SrAlSiH (No. 156) | evGW0@r2SCAN | calculated band-gap energy 1.34 eV; vs expt.: optical gap = 0.63 eV (at an unstated temperature, by optical absorption)